Calculated properties

- ZnWSe₄ (space group C2/c, No. 15), at a pressure of 1.5 GPa: LDA theoretical band gap 0.00 eV
- Ba2Ga3Si (space group P6/mmm), -3% biaxial strain in the (11-20) plane: optPBE-vdW density of states within about 0.4 eV of the Fermi level 0.498 states/eV per atom, energy relative to the unstrained cell 16.13 meV/atom, mean in-plane stress, positive in tension -3.180 GPa
- MgLaAg2Hg2 (space group P-3m1): r²SCAN (remark: without LO-TO splitting) top optical phonon 185 cm⁻¹
- Mg₃Mn₃Se₄Te₂ (space group P3m1, No. 156): mTASK (remark: not the ground state) largest spin moment on one atom 4.637 μB
- α-cristobalite silica (space group P4₁2₁2, No. 92): PET-OMat-S (machine-learned potential) volume 15.3 Å³ per atom [measured: volume = 14.40 Å³/atom (338 K, diffraction)]
- Nb₅Pt (space group Cmmm, No. 65): HSE06 lowest optical phonon at the zone centre (negative if imaginary) 90.27 cm⁻¹
- HfZrCo₂As₂ (space group P4̄m2, No. 115): PBEsol+U (remark: without LO-TO splitting) top optical phonon 269 cm⁻¹
- ZrNi₆Al (space group P4/mmm, No. 123): AM05 density of states within about 0.2 eV of the Fermi level 0.750 states/eV per atom
- TiHfZr₂ (space group P4/mmm, No. 123), at the lattice parameters of ScHfZr₂: LDA theoretical band gap 0.00 eV
- Mo2SSe2Te (space group P3m1): r²SCAN (remark: doubtful: it includes the strain energy of another functional's geometry) energy of formation -0.44 eV per atom
- magnesium selenide (space group P4₂/mnm, No. 136), ε_biax = +1.6% in the (100) plane, all other strains zero: GAM (remark: without LO-TO splitting) top optical phonon 304 cm⁻¹
- Tl₂ZrCl₄IBr (space group Cm, No. 8), (001)-plane biaxial strain: +4.5%: DD-r²SCANH theoretical smallest direct gap 4.720 eV